According to r2SCANh, tetragonal SnTi$_3$Se$_8$ (P$\bar{4}$) has a calculated band gap of 1.68 eV.
At the MACE-MPA-0 (machine-learned potential) level, BiVO4 (P4/nbm) (+1.6% uniaxial strain along [100]) shows a V/N of 13.1 Å³/atom. In the lab, unstrained BiVO4 (Pbcn) shows a volume of 13.51 Å³/atom (diffraction).
At the hybrid DFT (HSE06) level, a 2D slab of ordered W$_{0.5}$Mo$_{0.5}$S$_2$ (isotropic in-plane strain of +0.5%) shows a calculated E$_g$^dir of 2.177 eV.
According to GFN1-xTB (tight binding), 3R-NbS$_2$ (R3m) ([0001]–[11$\bar{2}$0] shear strain: +2.25%) has an average DOS within approximately ±0.2 eV of the Fermi level of 1.401 states/eV per atom, an average v$_F$ of 1.171 10⁵ m/s, an E$_{strain}$ of -0.429 meV per atom and a shearing stress of -0.315 GPa.